Simulation summary

Within PBE+D3(BJ), PAsO4 (Pnma) (biaxially strained by -0.8% in the (001) plane) is found to have a lattice constant a of 8.309 Å, a lattice constant b of 5.022 Å, a lattice constant c of 7.392 Å, a density of 3.659 g/cm³, a mean distance to the nearest neighbour of 1.593 Å and a shortest distance from As to its first shell of neighbours of 1.835 Å. When PAsO4 (Pnma) is measured, a = 8.431, b = 5.023, c = 7.204 Å (diffraction, on the paper's own axes).

WTaGeSi3 (Amm2) was studied in DFT-PBEsol, where its lattice constant a equals 4.611 Å, its lattice constant b equals 4.612 Å, its lattice constant c equals 8.062 Å, its density equals 10.10 g/cm³ and its mean distance to the nearest neighbour equals 2.652 Å.

Hf2CN (R-3m) (biaxially strained by -1% in the (0001) plane) was studied in DFT-PBEsol, where its lattice constant a equals 3.190 Å, its lattice constant c equals 31.69 Å, its density equals 13.67 g/cm³, its mean distance to the nearest neighbour equals 2.245 Å, its shortest distance from C to its first shell of neighbours equals 2.238 Å and its longest distance from C to its first shell of neighbours equals 2.290 Å.

Within DFT-PBEsol, Ni2Ir2SiGe3 (Pm) is found to have a lattice constant a of 5.419 Å, a lattice constant b of 3.464 Å, a lattice constant c of 5.953 Å, a density of 11.11 g/cm³, a mean distance to the nearest neighbour of 2.370 Å and a β of the conventional cell of 90.25 °.

zinc-blende ZnS (biaxially strained by +1% in the (111) plane) was studied in DFT-r2SCAN, where its lattice constant a equals 5.412 Å, its density equals 4.084 g/cm³, its mean distance to the nearest neighbour equals 2.336 Å, its shortest distance from Zn to its first shell of neighbours equals 2.336 Å, its longest distance from Zn to its first shell of neighbours equals 2.346 Å and its strain normal to the (111) plane equals -0.633 %. Measurements on unstrained ZnS (sphalerite, F-43m) find a density of 4.1 g/cm³. Measurements on unstrained ZnS (zinc blende, F-43m) find a = 5.42 Å (300 K).

Within DFT-PBEsol, Y3Si6N11 (P4bm) (-0.5% biaxial strain in the (001) plane) is found to have a lattice constant a of 9.840 Å, a lattice constant c of 4.856 Å, a density of 4.163 g/cm³, a mean distance to the nearest neighbour of 1.810 Å, a shortest distance from Si to its first shell of neighbours of 1.674 Å and a longest distance from Si to its first shell of neighbours of 1.751 Å.

Within DFT-r2SCAN, SrSi6N8 (Imm2) (-1.5% uniaxial strain along [001]) is found to have a lattice constant a of 7.900 Å, a lattice constant b of 9.309 Å, a lattice constant c of 4.740 Å, a density of 3.508 g/cm³, a mean distance to the nearest neighbour of 1.773 Å and a shortest distance from Si to its first shell of neighbours of 1.673 Å. In experiments on SrSi6N8 (Imm2), a = 7.855, b = 9.26, c = 4.801 Å (diffraction, on the paper's own axes).

the tungsten molybdenum oxide WMoO6 (P21/m) (biaxially strained by +2% in the (001) plane) was studied in rev-vdW-DF2, where its lattice constant a equals 3.917 Å, its lattice constant b equals 3.813 Å, its lattice constant c equals 13.80 Å, its density equals 6.058 g/cm³, its mean distance to the nearest neighbour equals 1.792 Å and its shortest distance from O to its first shell of neighbours equals 1.685 Å.